We ran HSE06 on a neutral Bi vacancy (VBi) in potassium bismuth selenide (KBiSe₂) in R3m (supercell of 28 atoms) and found that its computed width of the largest electronic gap close to EF is 1.980 eV and its computed energy separation between the highest filled and lowest empty states is 0.000 eV. In the lab, undoped KBiSe2 (R-3m) shows a band gap of 1.09 eV (powder, diffuse reflectance).